Calculated properties

In the lab, unstrained In7Te10 (R32) shows a = 14.873, c = 18.91 Å (diffraction).
Q: What does GGA-PBEsol give for In7Te10 (R32) (-1.2% biaxial strain in the (11-20) plane)?
A: The lattice constant c is 18.65 Å, the density is 5.825 g/cm³, the mean distance to the nearest neighbour is 2.776 Å, the shortest distance from In to its first shell of neighbours is 2.736 Å, the longest distance from In to its first shell of neighbours is 2.865 Å and the strain normal to the (11-20) plane is 0.957 %.

Q: What does GGA-PBEsol give for LiLaO2 (R-3m, no. 166) (remark: without LO-TO splitting)?
A: The top optical phonon is 425 cm⁻¹.

Task: estimate the GGA-PBEsol result for a two-dimensional crystal of Ti2Sn2S7Se (+1.6% uniaxial strain along a shortest lattice vector).
Answer: density of states within about 0.2 eV of the Fermi level 0.153 states/eV per atom and uniaxial stress, positive in tension 0.920 N/m

Task: estimate the WC result for Mg6As3Bi (R-3m, no. 166) (+1.5% biaxial strain in the (0001) plane).
Answer: density of states within about 0.2 eV of the Fermi level 0.211 states/eV per atom

Q: What does GGA-PBE give for TbMn2S4 (Cccm, no. 66)?
A: The volume is 20.1 Å³ per atom.

Task: estimate the MACE-MPA-0+D3(BJ) (machine-learned potential) result for ScGa3O6 (R3, no. 146).
Answer: energy of formation -2.47 eV per atom

Task: estimate the GFN1-xTB (tight binding) result for GaB4N5 (R3m, no. 160) (-1% biaxial strain in the (10-10) plane).
Answer: computed band gap 0.98 eV

Q: What does GGA-PBEsol give for Zr4Cu4HgGe (Cmmm, no. 65) (+1% biaxial strain in the (010) plane, other dimensions held)?
A: The density of states within about 0.2 eV of the Fermi level is 0.806 states/eV per atom, the energy relative to the unstrained cell is 2.637 meV/atom and the mean in-plane stress, positive in tension is 2.717 GPa.